Simulation summary

We ran r²SCAN on CuBe2BS4 in Pmn21 and found that its heat of formation is -0.8 eV per atom.

We ran r2SCAN+rVV10 on ordered Rb0.5Na0.5AlTe2 in P4/mcc and found that its B0 is 24 GPa.

We ran r2SCAN+rVV10 on the (10-2) NaAu4Ga2 surface in P21/c and found that its specific surface energy is 1.0 J m⁻².

When beta-GaAlO3 is calculated with HSE06, the calculated energy gap is 5.1 eV. In the lab, GaAlO3 (alloy, R-3c) shows a band gap of 6.45 eV (film, XPS energy-loss onset).

We ran r2SCAN with the gap of HSE06, with independent particles on KBaYS3 in C2/m and found that its film k at 193 nm is 1.13 and its film n at 193 nm is 2.43.

We ran AMSET without the carriers' screening of phonons (r2SCAN's bands fitted to HSE06's, with spin-orbit coupling) on PdGeS in P213 (temperature: 600, bands: hse06, carriers: holes, doping: 19) and found that its fraction of hole scattering due to polar phonons in the pure crystal at 600 K is 86 %, its polar optical phonon scattering rate of holes in the pure crystal at 600 K is 23.6 per ps and its AMSET-predicted Seebeck coefficient α at nh = 10¹⁹ cm⁻³ and T = 600 K is 450 μV/K.

We ran HSE06 on SrLaTiN3 in C2/c and found that its calculated energy gap is 2.9 eV.

We ran r2SCANh on La3CI6 in P-1 and found that its calculated energy gap is 1.2 eV.

When Zn2GeTe4 in I-4 (temperature: 300) is calculated with Boltzmann equation in r2SCAN+rVV10, the BTE-calculated mean phonon thermal conductivity κph at 300 K using the r²SCAN functional is 5.02 W/m·K, the worst-direction phonon thermal conductivity kph at 300 K (Boltzmann transport, r2SCAN) is 3.76 W/m·K, the ratio of largest to smallest principal lattice thermal conductivity at 300 K from the phonon Boltzmann equation at the r²SCAN level is 1.51, the average phonon linewidth-to-frequency ratio at 300 K from the Boltzmann transport equation with r2SCAN is 1.04 % and the relative coherence contribution to the lattice thermal conductivity at 300 K (BTE, r2SCAN) is 0.94 %.

We ran linear response in r2SCAN on La5Ni2Al3 in Cmcm and found that its electron-phonon coupling strength is 0.85.

When the (11-21) YBeB surface in P-6m2 is calculated with r²SCAN, the electron work function is 2.2 eV.

We ran Ziman's formula (on r2SCAN's electron-phonon coupling, with PBEsol's spin-orbit correction) on PdTe in R3m (spin-orbit: if heavy) and found that its d ln ρe-ph/dT at T = 300 K (r2SCAN, SOC-corrected where applicable) is 0.347 % per K.

When PrFeN2 in Cmcm (double counting: following, bands: pbesol, kelvin: 600, wavelength: 633) is calculated with PBEsol+DMFT at 600 K with no U on the anions (remark: as a metal, which may be false; 4f levels left out), the PM-state gap in the DMFT optical-response calculation is 0.0 eV, the R(633 nm) from DMFT is 49 %, the absorption coefficient at a wavelength of 633 nm from dynamical mean-field theory is 49.2 per μm, the conductivity spectral weight from 0 to 0.5 eV in DMFT, normalised to its band-theory value is 82 %, the solar absorptivity of the planar metal surface from dynamical mean-field theory is 48 % and the daylight transmittance of a 10 nm film of the metal from dynamical mean-field theory is 51 %.

We ran full matrix elements in PBEsol, on HSE06's bands on anatase TiO2 and found that its electron mobility calculated with full electron–phonon matrix elements is 180 cm2/V·s and its hole mobility calculated with full matrix elements is 21 cm2/V·s.

When ScOs2C in Immm is calculated with rev-vdW-DF2, the atomic volume is 14 Å³ per atom.

When TiWO2 in Pmn21 is calculated with r²SCAN, the density is 9.04 g cm⁻³, the crystal binding energy relative to isolated atoms is 6.84 eV per atom and the DOS at the Fermi level is 0.368 per eV per atom.

When LiBeAlO3 in R3m is calculated with r²SCAN, the heat of formation is -2.9 eV per atom.

When Tl2InGaTe4 in I-42m (temperature: 600, bands: hse06, carriers: electrons, doping: 19) is calculated with AMSET without the carriers' screening of phonons (r2SCAN's bands fitted to HSE06's, with spin-orbit coupling), the Seebeck coefficient calculated with AMSET at 600 K and an electron concentration of 10¹⁹ cm⁻³ is -412 μV/K, the (S²σ)_max (n-type, T = 600 K, AMSET) is 18.4 μW/(cm K²), the peak n-type thermoelectric power factor S²σ at 600 K along the most favorable axis, from AMSET is 24.8 μW/(cm K²), the thermoelectric power factor (PF) anisotropy ratio, best/worst axis, with electron doping optimised for the best axis (AMSET, T = 600 K) is 1.6 and the maximum figure of merit zT under electron doping at 600 K using an assumed lattice thermal conductivity is 0.70.

We ran r2SCAN+rVV10 on W3MoSe8 in P-6m2 and found that its net spin moment is 0.0 μ_B/atom.

When CsSH in I4/m is calculated with G₀W₀@r2SCAN, the smallest direct quasiparticle gap from G0W0 on top of r2SCAN is 6.03 eV and the difference between the direct and fundamental band gaps (G0W0 from r2SCAN) is 0.00 eV.

We ran HSE06 on Ba2BiGaO6 in Fm-3m and found that its calculated smallest direct gap is 0.31 eV.

We ran r²SCAN on RuOs in Pmma and found that its r2SCAN electron-phonon resistivity at 300 K in the lowest-resistivity direction is 6.90 micro-ohm cm, its maximum-to-minimum directional resistivity ratio from the r²SCAN functional is 1.21, its electrical resistivity due to phonon scattering at 77 K, calculated with Ziman's formula and the r2SCAN functional is 0.88 micro-ohm cm, its temperature coefficient of resistivity (TCR) due to electron-phonon scattering at 300 K, calculated with r2SCAN is 0.377 % per K, its Drude momentum relaxation time at T = 300 K calculated with r²SCAN is 10.6 fs and its Drude plasma frequency calculated with r2SCAN is 7.84 eV.

We ran r²SCAN on OsAl2 in P6222 and found that its heat of formation is -0.6 eV per atom.

We ran strained cells' stresses (r2SCAN+rVV10) on KGeSb in R3m (temperature: 300, bands: hse06, carriers: electrons, doping: 19) and found that its P-wave modulus (AMSET input) is 59 GPa.